DFT results

With r2SCAN+U, we obtain for LaBiNi2O6 (R3) an energetic preference for ferromagnetism over the lowest-lying alternative ordering of -66 meV per magnetic atom.
Calculations on CeAu2In (Fm-3m) with r²SCAN yield a formation energy from the elements of -0.7 eV atom⁻¹.
With r²SCAN, we obtain for YbLuMgSi2 (Cmmm) a G-modulus of 59.2 GPa and a Young's modulus of elasticity of 140 GPa.
With r2SCANh, we obtain for CuCo3S4 (I-42m) a formation energy from the elements of -0.6 eV atom⁻¹.
Calculations on GeTcO4 (Cmcm) with r²SCAN yield a cell volume per atom of 12 Å^3/atom.
Calculations on MnBe3 (Cmmm) with PBE yield a formation energy from the elements of 0.1 eV atom⁻¹.
With PBEsol+U+V (U and V by linear response), we obtain for CoMnPdF6 (P312) (element: Pd) a PBEsol+U+V max. site moment of 4.21 μ_B.
Calculations on CaGa2O4 (P21/m) with r2SCAN+rVV10 yield a cell volume per atom of 12 Å^3/atom. Measurements on CaGa2O4 (P21/c) find a volume of 13.29 Å³/atom (diffraction).